Crystal & Symmetry & Case & Functional & Result & expt. \\
\hline
LiScF4 (lithium scandium tetrafluoride) & R-3m, rhombohedral & - & r2SCAN & crystallographic density D_x 3.217 g/cc; avg. NN distance r_NN 2.103 angstrom; lattice parameter a 3.675 angstrom; c-axis lattice parameter 16.94 angstrom; avg. NN distance at the Li site (8 neighbors) 2.284 angstrom & - \\
N2ScY & R-3m, rhombohedral & - & PBEsol & crystallographic density D_x 5.281 g/cc; avg. NN distance r_NN 2.313 angstrom & - \\
As2Cl2Li2NbTa & P-6m2, hexagonal & - & PBE+D3(BJ) & crystallographic density D_x 6.480 g/cc; avg. NN distance r_NN 2.581 angstrom; lattice parameter a 3.195 angstrom; c-axis lattice parameter 44.23 angstrom; avg. NN distance at the As site (6 neighbors) 2.601 angstrom & - \\
ZrSiO4 (zirconium orthosilicate) & P321, trigonal & - & PBEsol & crystallographic density D_x 2.476 g/cc; lattice parameter a 5.353 angstrom; c-axis lattice parameter 9.907 angstrom; avg. NN distance at the Zr site (4 neighbors) 1.940 angstrom & ZrSiO4 (α, I41/amd): density 4.7 g/cm³ \\
Na3As-type sodium antimonide & - & - & r2SCAN & crystallographic density D_x 2.717 g/cc; avg. NN distance r_NN 3.116 angstrom; lattice parameter a 5.326 angstrom; c-axis lattice parameter 9.490 angstrom; mean radius of the first coordination shell around the sodium site 3.384 angstrom & density 2.67 g/cm³ (hexagonal, calculated density), a = 5.37 Å (hP8) \\
Bi2ClDyO4 & P4/mmm, tetragonal & - & PBE & crystallographic density D_x 8.145 g/cc; avg. NN distance r_NN 2.417 angstrom; lattice parameter a 3.903 angstrom; c-axis lattice parameter 9.100 angstrom; avg. NN distance at the Dy site (8 neighbors) 2.400 angstrom & a = 3.855, c = 8.893 Å (diffraction) \\
rock-salt tin(II) telluride & - & - & PBEsol & crystallographic density D_x 6.620 g/cc; avg. NN distance r_NN 3.138 angstrom; lattice parameter a 6.275 angstrom; avg. NN distance at the Sn site (6 neighbors) 3.138 angstrom & density 6.445 g/cm³ (β, cubic), a = 6.303 Å (rock salt, 300 K) \\
GeHfO8SiZr & Imm2, orthorhombic & - & PBEsol & crystallographic density D_x 6.507 g/cc; avg. NN distance r_NN 1.871 angstrom; lattice parameter a 6.435 angstrom; length of lattice vector b 6.574 angstrom; c-axis lattice parameter 6.013 angstrom; avg. NN distance at the Zr site (6 neighbors) 2.071 angstrom & - \\
NiZnZr6 & Pm-3, cubic & - & PBEsol & crystallographic density D_x 7.222 g/cc; avg. NN distance r_NN 2.731 angstrom; lattice parameter a 5.364 angstrom; avg. NN distance at the Zr site (14 neighbors) 3.117 angstrom & - \\
δ-molybdenum mononitride & P6_3mc, hexagonal & - & r2SCAN & crystallographic density D_x 9.091 g/cc; avg. NN distance r_NN 2.142 angstrom; lattice parameter a 5.734 angstrom; c-axis lattice parameter 5.642 angstrom; shortest Mo–X distance (X any atom) 2.130 angstrom & a = 5.725, c = 5.608 Å (hexagonal, N superlattice); MoN (phase not stated): density 9.18 g/cm³ \\
CsLiNbO6Ta & R3m, rhombohedral & - & PBEsol & crystallographic density D_x 6.316 g/cc; avg. NN distance r_NN 1.997 angstrom; lattice parameter a 5.695 angstrom; c-axis lattice parameter 14.31 angstrom; avg. NN distance at the Cs site (12 neighbors) 2.877 angstrom & - \\
YFeSi & P4/nmm & - & PBEsol & crystallographic density D_x 5.582 g/cc; avg. NN distance r_NN 2.486 angstrom; lattice parameter a 3.987 angstrom; c-axis lattice parameter 6.468 angstrom; avg. NN distance at the Fe site (4 neighbors) 2.301 angstrom & c = 6.8 Å (powder) \\
body-centered tetragonal zinc(II) oxide & - & - & PBE+D3(BJ) & crystallographic density D_x 5.361 g/cc; avg. NN distance r_NN 1.951 angstrom; lattice parameter a 5.547 angstrom; c-axis lattice parameter 3.277 angstrom; shortest Zn–X distance (X any atom) 1.951 angstrom & ZnO (P63mc): density 5.606 g/cm³ (bulk) \\
S4SnV & P-3m1, trigonal & - & PBE+D3(BJ) & crystallographic density D_x 4.214 g/cc; avg. NN distance r_NN 2.469 angstrom; lattice parameter a 3.476 angstrom; c-axis lattice parameter 22.44 angstrom; avg. NN distance at the S site (3 neighbors) 2.470 angstrom & - \\
rock-salt lead(II) telluride & Fm-3m, cubic & - & PBEsol & crystallographic density D_x 8.316 g/cc; avg. NN distance r_NN 3.221 angstrom; lattice parameter a 6.443 angstrom; avg. NN distance at the Pb site (6 neighbors) 3.221 angstrom & density 8.219 g/cm³ (NaCl-type), a = 6.454 Å (300 K) \\
HfO2 (hafnia) & P3_121, trigonal & - & LDA & crystallographic density D_x 4.894 g/cc; avg. NN distance r_NN 1.924 angstrom; lattice parameter a 6.084 angstrom; c-axis lattice parameter 6.683 angstrom; avg. NN distance at the Hf site (4 neighbors) 1.925 angstrom & HfO2 (tetragonal, P42/nmc): density 10010 kg/m³ \\
SrHF & F-43m & - & PBEsol & crystallographic density D_x 3.733 g/cc; avg. NN distance r_NN 2.496 angstrom; lattice parameter a 5.764 angstrom; avg. NN distance at the Sr site (8 neighbors) 2.496 angstrom & - \\
FePtCoNi & Pmmm & - & PBE & crystallographic density D_x 12.28 g/cc; avg. NN distance r_NN 2.581 angstrom; lattice parameter a 3.640 angstrom; length of lattice vector b 3.660 angstrom; c-axis lattice parameter 3.742 angstrom; avg. NN distance at the Co site (12 neighbors) 2.603 angstrom & - \\
MoO8P2 & Pnnm, orthorhombic & - & PBE & crystallographic density D_x 3.095 g/cc; avg. NN distance r_NN 1.572 angstrom; lattice parameter a 7.232 angstrom; length of lattice vector b 8.144 angstrom; c-axis lattice parameter 5.209 angstrom; avg. NN distance at the Mo site (6 neighbors) 1.920 angstrom & - \\
half-Heusler PtSbSc & - & - & PBEsol & crystallographic density D_x 9.557 g/cc; avg. NN distance r_NN 2.733 angstrom; lattice parameter a 6.312 angstrom; avg. NN distance at the Pt site (8 neighbors) 2.733 angstrom & a = 6.312 Å (powder) \\
CdHgTe2 & P-4m2, tetragonal & - & PBE & crystallographic density D_x 6.444 g/cc; avg. NN distance r_NN 2.873 angstrom; lattice parameter a 4.698 angstrom; c-axis lattice parameter 6.633 angstrom; avg. NN distance at the Cd site (4 neighbors) 2.870 angstrom & - \\
C4Ge4Pb3Si5 & P3m1, trigonal & at 5 GPa & r2SCAN & crystallographic density D_x 6.367 g/cc; avg. NN distance r_NN 2.151 angstrom; mean radius of the first coordination shell around the lead site 2.224 angstrom & - \\
Li2SnTe6W & R3, rhombohedral & - & PBEsol & crystallographic density D_x 6.209 g/cc; avg. NN distance r_NN 2.739 angstrom; lattice parameter a 6.925 angstrom; c-axis lattice parameter 20.90 angstrom; mean radius of the first coordination shell around the tellurium site 2.802 angstrom & - \\
Sc3Al5N8 & Pm & - & PBEsol & crystallographic density D_x 3.388 g/cc; avg. NN distance r_NN 1.924 angstrom; lattice parameter a 5.762 angstrom; length of lattice vector b 3.265 angstrom; c-axis lattice parameter 9.947 angstrom; ∠(a, c) of the conventional cell 90.16 ° & - \\
Fe2CoNi & P4/mmm & - & PBEsol & crystallographic density D_x 8.868 g/cc; avg. NN distance r_NN 2.471 angstrom; lattice parameter a 2.474 angstrom; c-axis lattice parameter 7.015 angstrom; avg. NN distance at the Ni site (12 neighbors) 2.481 angstrom & - \\
PbBr2 (lead(II) bromide) & P-3m1, trigonal & - & rev-vdW-DF2 & crystallographic density D_x 5.753 g/cc; avg. NN distance r_NN 3.058 angstrom; lattice parameter a 4.414 angstrom; c-axis lattice parameter 6.278 angstrom; avg. NN distance at the Br site (3 neighbors) 3.058 angstrom & PbBr2 (Pnma): density 6.67 g/cm³ (given as specific gravity) \\
AsBiGe2Te5 & P3m1, trigonal & P3m1 order with 10% unlike pairs & rev-vdW-DF2 & crystallographic density D_x 6.761 g/cc; avg. NN distance r_NN 2.948 angstrom; lattice parameter a 4.238 angstrom; c-axis lattice parameter 33.70 angstrom & - \\
AlCaN2Tl & Cm, monoclinic & - & PBEsol & crystallographic density D_x 6.904 g/cc; avg. NN distance r_NN 2.178 angstrom; lattice parameter a 5.681 angstrom; length of lattice vector b 3.274 angstrom; c-axis lattice parameter 7.963 angstrom; ∠(a, c) of the conventional cell 103.5 ° & - \\
La2ScInO6 & Fm-3m & - & PBEsol & crystallographic density D_x 6.546 g/cc; avg. NN distance r_NN 2.188 angstrom; lattice parameter a 8.150 angstrom; avg. NN distance at the In site (6 neighbors) 2.068 angstrom & - \\
cubic perovskite potassium magnesium trifluoride & - & +0.5% biaxial strain in the (110) plane & PBE & crystallographic density D_x 2.998 g/cc; avg. NN distance r_NN 2.192 angstrom; minimum first-shell distance around Mg 2.025 angstrom; maximum first-shell Mg–neighbour separation r_max 2.033 angstrom; strain along the (110) plane normal -0.302 % & unstrained KMgF3 (Pm-3m): density 3.2 g/cm³ \\
HfSeTe & P-6m2 & - & PBE+D3(BJ) & crystallographic density D_x 8.073 g/cc; avg. NN distance r_NN 2.789 angstrom; lattice parameter a 3.716 angstrom; c-axis lattice parameter 13.24 angstrom; avg. NN distance at the Hf site (6 neighbors) 2.789 angstrom & - \\
CaHF & F-43m & - & PBE & crystallographic density D_x 2.438 g/cc; avg. NN distance r_NN 2.369 angstrom; lattice parameter a 5.470 angstrom; avg. NN distance at the Ca site (8 neighbors) 2.369 angstrom & - \\